{"compound": "Sc3ZrO", "space_group": "Cm", "method": "r2SCAN+rVV10", "largest atomic moment [μB]": 0.51, "magnetisation [T]": 0.00, "size of the spin polarisation at Fermi level [%]": 0.00, "lead of parallel spins over the best other order [meV per magnetic atom]": -22}
{"compound": "CoTe", "space_group": "P63/mmc", "method": "r2SCAN+rVV10", "largest atomic moment [μB]": 1.49, "magnetisation [T]": 0.00, "size of the spin polarisation at Fermi level [%]": 0.00, "lead of parallel spins over the best other order [meV per magnetic atom]": -14.6}
{"compound": "HoCrO4", "space_group": "I41/amd", "method": "r2SCAN+rVV10", "remark": "4f moments left out", "largest atomic moment [μB]": 0.81, "magnetisation [T]": 0.15, "lead of parallel spins over the best other order [meV per magnetic atom]": 15}
{"compound": "RhZr7Ge8O32", "space_group": "I-4", "method": "r²SCAN", "remark": "the magnetic order is undecided", "largest atomic moment [μB]": 1.76, "magnetisation [T]": 0.07, "lead of parallel spins over the best other order [meV per magnetic atom]": -0.1}
{"compound": "Mn3Ga2O8", "space_group": "C2/m", "method": "r²SCAN", "largest atomic moment [μB]": 3.21, "magnetisation [T]": 0.00, "lead of parallel spins over the best other order [meV per magnetic atom]": -39}
{"compound": "PdPt3", "space_group": "I4/mmm", "method": "r²SCAN", "largest atomic moment [μB]": 0.45, "magnetisation [T]": 0.28, "size of the spin polarisation at Fermi level [%]": 26, "lead of parallel spins over the best other order [meV per magnetic atom]": 4}
{"compound": "Mg7ReO6(O2)5", "space_group": "P1", "method": "r²SCAN", "largest atomic moment [μB]": 0.48, "magnetisation [T]": 0.05, "lead of parallel spins over the best other order [meV per magnetic atom]": 2}
{"compound": "MnPS3", "space_group": "C2/m", "method": "r2SCAN+rVV10", "largest atomic moment [μB]": 4.33, "magnetisation [T]": 0.00, "lead of parallel spins over the best other order [meV per magnetic atom]": -59, "experiment": "ordered moment = 4.43 μB (monoclinic layered, antiferromagnetic, for Mn, neutron powder diffraction)"}